First-principles data

[SCAN] Sr2Ir2AlSi [P4mm, tetragonal], -4.5% biaxial (001) strain at constant perpendicular cell length: D(E) averaged from about 0.2 eV below to about 0.2 eV above E_F = 0.572 states/eV per atom, strain-induced change in total energy = 71.11 meV/atom, avg. in-plane stress (+ = tension) = -11.50 GPa
[r2SCAN] TaVIr6Al4 [I4/mmm, tetragonal]: computed bandgap = 0.0 eV
[PBEsol] Au3Li [Fmmm, orthorhombic] (remark: doubtful: it relaxed to a cell whose proportions differ from the given one's by over 8%): D(E) averaged from about 0.4 eV below to about 0.4 eV above E_F = 0.232 states/eV per atom, highest Γ-point phonon frequency of the simulation cell = 309.8 1/cm
[HSE06] CaLaAgSe3 [P2_1/m, monoclinic]: computed bandgap = 1.9 eV
[r2SCAN] Pt3Au2 [R-3m, rhombohedral], sheared by +3% between the [11-20] and [0001] axes: lowest zone-centre optic mode frequency (negative when imaginary) = 26.38 1/cm
[r2SCAN] Ca2RhNiZn [Imm2], at 9 GPa: lowest zone-centre optic mode frequency (negative when imaginary) = 119.5 1/cm
[r2SCAN] SrAg2PbS4 [I-42m, tetragonal], +0.75% uniaxial strain parallel to [100]: lowest zone-centre optic mode frequency (negative when imaginary) = 60.03 1/cm
[HISS] CuSbS [Pnma, orthorhombic]: electron effective mass m* = 0.42 m_e
[PBEsol] AlIn3P3Sb [Pm]: compression modulus = 63 GPa
[HSE06] ordered Hg0.5Zn0.5SnP2 [I-4, tetragonal]: average volume per atom = 24 A^3/atom
[PBEsol] Cu2Sb-type MnAlGe, external pressure of 20 GPa: net spin moment = 0.6 μB per atom [observed: MnAlGe (P4/nmm): net moment 0.567 μB/atom (extrapolated to 0 K, by magnetisation measurements, on a single crystal)]
[vdW-DF-cx] GaAlSb2 [Pmm2] (remark: doubtful): electron effective mass m* = 0.04 m_e
[LDA] Na2MgTiSe4 [I-4, tetragonal], external pressure of 1 GPa (remark: doubtful: it relaxed to a cell whose proportions differ from the given one's by over 8%): computed bandgap = 1.6 eV
[PBEsol] InAl2PN2 [P3m1, trigonal]: average volume per atom = 15 A^3/atom
[PET-MAD-S 1.6 (machine-learned potential)] Sc4CSeS2 [P2/m, monoclinic]: average volume per atom = 17 A^3/atom
[PBEsol] Nb5Mo [Cmmm, orthorhombic]: lowest zone-centre optic mode frequency (negative when imaginary) = 120.3 1/cm